## orthorhombic SrCuO2
MACE-MPA-0 (machine-learned potential) results
V/N: 13.9 A^3/atom

## LaCuO3 [#40]
GGA-PBEsol results
V/N: 13.6 A^3/atom
measured: LaCuO3 (P4/mmm): volume = 11.59 Å³/atom (diffraction)

## PtNi3Si2 [#187], at p = 1.5 GPa
WC results
V/N: 11.8 A^3/atom

## In4Hf2WO12 [P1]
PET-MAD-S 1.6 (machine-learned potential) results
V/N: 12.0 A^3/atom

## α-tellurium dioxide
PET-MAD-S 1.6 (machine-learned potential) results
V/N: 15.0 A^3/atom
measured: volume = 14.66 Å³/atom (diffraction)

## Pt2P [#123]
DFT-LDA results
V/N: 15.4 A^3/atom

## V6WSi [#200]
SevenNet-0 (machine-learned potential) results
V/N: 13.8 A^3/atom

## C6H10INO2 [#2]
r2SCAN+rVV10 results
V/N: 9.8 A^3/atom
measured: volume = 10.57 Å³/atom (293 K, diffraction)

## niobium tetrafluoride [#139], +2% (001) biaxial strain
vdW-DF3-opt1 results
V/N: 13.5 A^3/atom

## HfTiRuNi [#99]
r²SCAN results
V/N: 15.1 A^3/atom

## V2CrS4Se2 [#156]
r2SCAN+rVV10 results
remark: doubtful
V/N: 19.2 A^3/atom

## TiTa2Si2 [P4/mbm]
r²SCAN results
V/N: 15.4 A^3/atom

## HfTi4C4P [#139]
GGA-PBEsol results
V/N: 11.7 A^3/atom

## TiCo2 [#12]
GGA-PBEsol results
V/N: 11.5 A^3/atom
measured: TiCo2 (Fd-3m): volume = 12.55 Å³/atom (diffraction)

## InGa4P2As3 [Imm2]
GGA-PBEsol results
V/N: 22.6 A^3/atom

## SnMg5Se4Te2 [#156]
LC-ωPBE results
V/N: 29.6 A^3/atom

## Tl2MnSnTe4 [#121]
MACE-MPA-0 (machine-learned potential) results
V/N: 34.3 A^3/atom
measured: volume = 31.72 Å³/atom (175 K, diffraction)

## Ti5Pt4NiGe5 [#160], at p = 3 GPa
r²SCAN results
V/N: 16.7 A^3/atom

## CaCuO2 [#11]
r2SCAN+D3(BJ) results
V/N: 12.2 A^3/atom

## C14H9I [Pnma], at 3 GPa
r2SCAN+D4+SOC results
V/N: 9.7 A^3/atom
measured: C14H9I (Pnma) at ambient pressure: volume = 11.48 Å³/atom (293 K, diffraction)

## La2AuHgSi2 [#187]
r²SCAN results
V/N: 24.2 A^3/atom

## TiNiZn5 [P4/mmm], +0.8% biaxial strain in the (001) plane
GGA-PBEsol results
V/N: 14.4 A^3/atom

## PdNi2CuIn6 [#6]
SevenNet-0 (machine-learned potential) results
V/N: 19.1 A^3/atom

## C13H16Ru [#2], at p = 2 GPa
r2SCAN+D3(BJ) results
V/N: 7.5 A^3/atom
measured: C13H16Ru (P-1) at ambient pressure: volume = 8.54 Å³/atom (100 K, diffraction)

## MnFeCo4Ga2 [#123]
r²SCAN results
V/N: 11.5 A^3/atom

## rock-salt GaN [Fm-3m], +0.75% biaxial strain in the (110) plane
GFN1-xTB (tight binding) results
V/N: 11.1 A^3/atom
measured: unstrained GaN (P63mc): volume = 11.52 Å³/atom (diffraction)

## Ni5Al7 [#38]
GGA-PBEsol results
V/N: 12.8 A^3/atom

## Ge5C7 [Cm]
r²SCAN results
V/N: 11.2 A^3/atom

## HfPd8 [#139], [001] axis strained uniaxially by +2%
r²SCAN results
V/N: 15.4 A^3/atom

## Nb4Mo2Co7 [#160], +3.6% (0001) biaxial strain
MACE-MPA-0 (machine-learned potential) results
V/N: 14.0 A^3/atom

## thallium nitrite [#152], -2.4% (0001) biaxial strain
GGA-PBEsol results
V/N: 15.5 A^3/atom

## ZnCrSi4O10 [#130]
HISS results
V/N: 12.0 A^3/atom